Calculations on NiPdPtFe$_{3}$ (space group Pm) with PBEsol yield a theoretical energy gap of 0.00 eV.
With HSE06@PBE, we obtain for Bi$_{2}$Se$_{3}$(010) surface (space group Pnma) (film 6.2 angstroms in thickness) a theoretical energy gap of 1.72 eV. As measured, bulk Bi2Se3 (tetradymite, R-3m) has a band gap of 0.27 eV (298 K).
With PBEsol, we obtain for cubic SnBaO$_{3}$ (space group Pm-3m) a theoretical energy gap of 0.85 eV. When it is measured, the band gap is 2.99 eV (cubic perovskite, single crystal, 298 K, indirect, melt-grown, undoped, optical absorption).
With HSE06@PBE, we obtain for WZ InP(10-10) surface (film 10.9 angstroms in thickness) a theoretical energy gap of 1.54 eV. Experimentally, InP (P63mc) has a band gap of 1.42 eV (nanostructure, 300 K, photoluminescence).
Calculations on Cd$_{2}$SeTe (space group R3m) with revTPSS yield a theoretical energy gap of 0.42 eV.
Calculations on SnGeSc2Te5 (space group Cm) with HSE06 yield a theoretical energy gap of 1.02 eV.
Calculations on ZrHfSi$_{2}$S$_{2}$ (space group Imma) with RPBE yield a theoretical energy gap of 0.00 eV.
With PBE, we obtain for defect chalcopyrite In$_{2}$ZnSe$_{4}$ a theoretical energy gap of 0.98 eV. Measurements on it find a band gap of 1.74 eV (thiogallate, 300 K, indirect, optical).
Calculations on ZrCl$_{4}$ (space group P2/c) with PBE+D3(BJ) yield a theoretical energy gap of 3.56 eV.
With HSE06@PBE, we obtain for Al$_{3}$GaPAs$_{3}$(010) surface (space group Cm) (film 8.0 angstroms in thickness) a theoretical energy gap of 1.86 eV.
With r²SCAN+rVV10, we obtain for Hf2TiNb2C2N3 (space group Imm2) a theoretical energy gap of 0.00 eV.
Calculations on NbTiO$_{4}$(100) surface (space group I-4m2) (film 7.8 angstroms in thickness) with PBE+U yield a theoretical energy gap of 0.00 eV.
With PW91, we obtain for BiAgK$_{2}$ (space group Cmcm) a theoretical energy gap of 0.72 eV.
With rev-vdW-DF2, we obtain for a sheet of HfSn2S5Se (space group Cm) (2 layers) a theoretical energy gap of 0.46 eV.
With PBE+D3, we obtain for a (110) film of ZnSe (about 12 Å thick, with Te for the outermost Se) a theoretical energy gap of 1.50 eV.
With PBE, we obtain for SnGeSi$_{2}$O$_{8}$ (space group P1) a theoretical energy gap of 2.75 eV.
With optB88-vdW, we obtain for a (110) slab of ZnCuO$_{2}$ (~8 Å slab cut parallel to {110} of the tetragonal parent structure, with Pb occupying the outermost Cu sites) (remark: doubtful: so small a gap may close between the k-points) a theoretical energy gap of 0.03 eV.
With HSE06@PBE, we obtain for Zn$_{2}$SSe(11-20) surface (space group P3m1) (film 7.8 angstroms in thickness) a theoretical energy gap of 3.50 eV.
With LDA (VWN), we obtain for GeSSe (space group P3m1) a theoretical energy gap of 0.00 eV.
Calculations on a (001) slab of In (t ≈ 9 Å, outermost In atoms replaced with Au) with PBE yield a theoretical energy gap of 0.00 eV.
With PBE, we obtain for VTi$_{2}$Zr$_{3}$C$_{6}$ (space group C2/m) a theoretical energy gap of 0.00 eV.
Calculations on Nb$_{5}$HfN$_{6}$ (space group C2/m) with r2SCAN yield a theoretical energy gap of 0.00 eV.
With HSE06, we obtain for CdPbS$_{2}$ (space group Pmn2$_{1}$) a theoretical energy gap of 1.79 eV.
Calculations on NbHf$_{2}$AlO$_{8}$ (space group I-4) with r2SCAN yield a theoretical energy gap of 3.44 eV.
Calculations on Mg$_{5}$S$_{3}$Se$_{2}$ (space group R3m) with HSE06 yield a theoretical energy gap of 3.67 eV.
With PBEsol0, we obtain for PbGeCl$_{4}$ (space group C2/m) a theoretical energy gap of 4.55 eV.
With optB86b-vdW, we obtain for orthorhombic PbCsBr$_{3}$(010) surface (film 9.1 angstroms in thickness) a theoretical energy gap of 3.18 eV.
Calculations on CsO3Cl (space group R3m) with LDA yield a theoretical energy gap of 5.22 eV.
With r2SCAN, we obtain for MoGeSi(100) surface (space group Pmn2$_{1}$) (film 3.4 angstroms in thickness) a theoretical energy gap of 0.00 eV.
Calculations on Al$_{2}$Ga$_{3}$As$_{4}$Sb(010) surface (space group Imm2) (film 8.3 angstroms in thickness) with PBE0 yield a theoretical energy gap of 2.13 eV.
With HSE06@PBE, we obtain for AgRbB$_{2}$F$_{8}$ (space group Amm2) a theoretical energy gap of 5.89 eV.
Calculations on a nanosheet of PbSiCTe (space group R3m) (number of layers: 2) with HSE06@PBE yield a theoretical energy gap of 0.95 eV.